{"compound": "nickeline (nickel arsenide)", "system": "+3% equibiaxial strain in (10-10)", "method": "PET-OMat-S (machine-learned potential)", "atomic volume [Å3/atom]": 14.8, "measured": "unstrained NiAs (P63/mmc): volume = 14.07 Å³/atom (diffraction)"}
{"compound": "Pt5SSe8Te", "space_group": "P3m1", "method": "rev-vdW-DF2", "atomic volume [Å3/atom]": 20.6}
{"compound": "orthorhombic Cs2Na2HfSe4", "space_group": "C222", "method": "HSE", "atomic volume [Å3/atom]": 38.4}
{"compound": "monoclinic Cs4CdZnGe2", "space_group": "C2/m", "method": "r²SCAN", "atomic volume [Å3/atom]": 40.3}
{"compound": "BaCr2O5", "space_group": "Pmmn", "system": "+1.5% uniaxial strain along [001]", "method": "GGA-PBEsol", "atomic volume [Å3/atom]": 13.9}
{"compound": "NbCu", "space_group": "P4/mmm", "method": "LAK", "atomic volume [Å3/atom]": 15.6}
{"compound": "trigonal Mg6SeS2Te3", "space_group": "P31m", "system": "+0.5% equibiaxial strain in (0001)", "method": "r²SCAN", "atomic volume [Å3/atom]": 28.6}
{"compound": "tetragonal Ag4Pt4Bi", "space_group": "I4/mmm", "method": "r²SCAN", "atomic volume [Å3/atom]": 17.2}
{"compound": "β′-TaRu", "system": "-0.5% equibiaxial strain in (100)", "method": "LDA", "atomic volume [Å3/atom]": 15.2, "measured": "unstrained TaRu (P4/mmm): volume = 15.96 Å³/atom (diffraction)"}
{"compound": "orthorhombic MgIn2SnAs4", "space_group": "Aem2", "method": "GGA-PBEsol", "atomic volume [Å3/atom]": 27.9}
{"compound": "ZrGe", "space_group": "Pnma", "system": "at 8 GPa", "method": "MACE-MPA-0 (machine-learned potential)", "atomic volume [Å3/atom]": 18.0}
{"compound": "WIrCu4", "space_group": "F-43m", "method": "mBEEF", "atomic volume [Å3/atom]": 12.0}
{"compound": "tetragonal Zn2SeTe", "space_group": "P-4m2", "method": "PBEsol+D3(BJ)", "atomic volume [Å3/atom]": 24.2}
{"compound": "tetragonal ZrTiSi2Se2", "space_group": "P4mm", "method": "SOGGA", "atomic volume [Å3/atom]": 16.7}
{"compound": "trigonal FeC6Ge2N6", "space_group": "P-3", "method": "r²SCAN+rVV10", "remark": "doubtful: the cell's symmetry or starting geometry may have kept it from a lower structure", "atomic volume [Å3/atom]": 15.6}
{"compound": "C10HgMn2O10", "space_group": "P-1", "system": "+4.5% biaxial strain in the (010) plane", "method": "rVV10", "atomic volume [Å3/atom]": 16.0, "measured": "unstrained C10HgMn2O10 (P-1): volume = 16.19 Å³/atom (diffraction)"}